| formula | symmetry | system | expt. | theory | remark | calculated band gap E_g [eV] |
|---|---|---|---|---|---|---|
| MoReS4 | Pm | +1% uniaxial strain along [100], other dimensions held | - | PBE+D3(BJ) | - | 0.00 |
| Mo2 Se3 Te1 | P3m1 | +1.5% (0001) biaxial strain, out-of-plane dimension fixed | Mo2 Se3 Te1 (alloy, P63/mmc): optical gap = 1.42 eV (1 layer, photoluminescence peak) | LDA (VWN) | - | 0.53 |
| Ag4 S3 | R-3m | - | - | r²SCAN | - | 0.00 |
| Bi1 Na1 P2 Se6 | P2_1 | - | - | HSE06@PBE | - | 2.52 |
| Nb3 Ta1 W4 | Cmmm | sheared by +4.5% between the [001] and [010] axes | - | AM05 | - | 0.00 |
| Fe3 O6 Se1 | R3 | - | - | rSCAN | - | 0.00 |
| C2 Hf1 Si1 | P3m1 | - | - | WC | - | 0.90 |
| As2 Ga1 In2 P1 | Cm | +1% (001) biaxial strain | - | LDA | doubtful: the gap is so narrow that the bands may be crossed or inverted | 0.04 |